## monoclinic YOF (yttrium oxyfluoride) (space group No. 14), (11-1) facet, F-terminated, with O beneath, from the bulk band edges
HSE06 hybrid DFT results
valence band maximum below the vacuum level: 7.30 eV

## orthorhombic K2AgSbS4 (space group No. 34), Si substitutional on Sb
r²SCAN+rVV10 with HSE06 band edges results
remark: further charges may be stable
no. of unpaired electrons for defect charge 0: 1
no. of unpaired electrons for defect charge -1: 0.00

## pyrite-type GeN2, vacancy on the N sublattice, μi fixed by the host's decomposition phases
r²SCAN with HSE06 band edges results
formation energy for EF in the middle of the band gap: 1.85 eV

## SnGe7Te8 (space group R3m), (11-20) surface, ending in SnGe3Te4 over Ge4Te4, from the bulk band edges
HSE06 hybrid DFT results
CBM depth below vacuum: 3.96 eV

## CuInxB1−xS2 (x = 0.5) (space group No. 122), randomly mixed alloy
r2SCAN meta-GGA results
mixing energy per atom (ΔE_mix): 69.8 meV/atom
solid-solution interaction parameter W: 1.116 eV per shared site
theoretical density: 4.54 g/cm³
V/V_Vegard − 1: 0.1 %

## vanadium aluminum carbide MAX phase, dilute-limit Ga incorporation
r2SCAN meta-GGA results
remark: it replaces Al; with a chemical potential of -0.67 eV for the replaced atom
ΔH_sol (elemental solute reference): -0.63 eV

## triclinic Ag2CuAsO4(112) (space group No. 1), terminated by half a layer of O, with Ag2As beneath, from the bulk band edges
r2SCAN meta-GGA results
valence band maximum below the vacuum level: 5.26 eV

## orthorhombic Sc3P(100) (space group No. 62), Sc-terminated, with Sc beneath
r2SCAN meta-GGA results
vacuum work function: 2.95 eV

## zinc-blende Si0.5Ge0.5 (space group No. 216), H–As defect pair (H_i–As_Si), alloy in an ordered configuration
r2SCAN meta-GGA results
remark: As_Si–H_i can rearrange into a lower defect
complex binding energy (positive means attraction) for (As_Si–H_i)⁺² formed from As_Si⁺¹ + H_i⁺¹: -0.35 eV

## novgorodovaite (Ca2(C2O4)Cl2·2H2O), F substitutional on O, site multiplicity 4, Wyckoff letter h, frac. coords 0 0.19 0.5
r²SCAN with HSE06 band edges results
E(-1/+1) - E_VBM: 3.14 eV
E_CBM - E(-1/+1): 2.12 eV

## monoclinic UBr2Cl2 (space group No. 12)
HSE06 hybrid DFT results
calculated electronic band gap of a single layer: 2.96 eV

## α-quartz silica, interstitial O
r2SCAN meta-GGA results
E(0/+1) - E_VBM: 0.28 eV
E(-1/0) - E_VBM: 3.10 eV
E(-2/-1) - E_VBM: 3.79 eV

## orthorhombic ordered GeTe0.25Se0.75(010) (space group No. 31), Ge-terminated, with GeTeSe beneath, from the bulk band edges
r²SCAN+rVV10 results
CBM depth below vacuum: 3.80 eV

## Co(C4H6N8)(N3)2 (space group P-1), (001) surface, ending in N over H, from the bulk band edges
HSE06 hybrid DFT results
valence band maximum below the vacuum level: 6.56 eV

## monoclinic Cu3In2GaSe6 (space group No. 5), F substitutional on Se, 4c site (0.23, 0.38, 0.49), most favorable growth conditions for this defect
r²SCAN with HSE06 band edges results
remark: further charges may be stable
formation energy for EF in the middle of the band gap: 1.20 eV

## monoclinic La2ZnPdO6 (space group No. 14), F substitutional on O, at (0.34, 0.21, 0.05) on a 4e lattice site
HSE06 hybrid DFT results
E(0/+1) - E_VBM: 1.83 eV
E_CBM - E(0/+1): 1.11 eV
E(-1/0) - E_VBM: 2.78 eV
E_CBM - E(-1/0): 0.16 eV

## monoclinic Sc2Se3 (scandium(III) selenide) (space group No. 12), N substitutional on Se, 4i site at (0.26, 0, 0.75)
r²SCAN with HSE06 band edges results
E(-1/0) - E_VBM: 0.01 eV
E_CBM - E(-1/0): 1.39 eV

## Ca2LaNbO6 (space group R3), La on Nb's site
r²SCAN with HSE06 band edges results
remark: further charges may be stable
zero-phonon line for electron capture in charge state -1: 3.94 eV
relaxation energy for electron capture in charge state -1: 1.24 eV
average phonon energy for electron capture in charge state -1: 49 meV
classical barrier for nonradiative electron capture in the -1 charge state: 1.48 eV
emission peak energy for radiative electron capture in charge state -1: 2.70 eV
emission bandwidth at room temperature for electron capture by a center of charge -1: 0.67 eV

## orthorhombic CuAlSeS (space group No. 24), F substitutional on Se
r²SCAN with HSE06 band edges results
E(-1/+1) - E_VBM: 1.77 eV
E_CBM - E(-1/+1): 0.86 eV

## LiBr (lithium bromide), migration of the Li vacancy, rock-salt, charge state -1
HSE06 hybrid DFT results
1NN hop barrier (d = 3.87 Å): 0.31 eV

## monoclinic YP3O9 (yttrium metaphosphate) (space group No. 11)
r2SCAN meta-GGA results
average volume per atom: 14.4 Å³/atom
experiment: volume = 14.33 Å³/atom (diffraction)

## rhombohedral SnSe2 (tin diselenide) (space group No. 166), (0001) facet, Se-terminated, with Sn beneath, from the bulk band edges
r²SCAN+rVV10 results
valence band maximum below the vacuum level: 6.25 eV

## olivine-type Mg2SiSe4(011), terminated by half a layer of MgSe2, with Mg beneath, from the bulk band edges
HSE06 hybrid DFT results
CBM depth below vacuum: 3.53 eV

## 4H-SiC (space group P63mc), Al on Si's site next to Mg on Si's site
HSE06 hybrid DFT results
complex binding energy (positive means attraction) for (Al_Si–Mg_Si)⁰ formed from Al_Si⁻¹ + Mg_Si⁺¹: 0.39 eV
complex binding energy (positive means attraction) for (Al_Si–Mg_Si)⁻¹ formed from Al_Si⁻¹ + Mg_Si⁰: 0.06 eV
complex binding energy (positive means attraction) for (Al_Si–Mg_Si)⁻² formed from Al_Si⁻¹ + Mg_Si⁻¹: -0.28 eV
complex binding energy (positive means attraction) for (Al_Si–Mg_Si)⁻³ formed from Al_Si⁻¹ + Mg_Si⁻²: -0.95 eV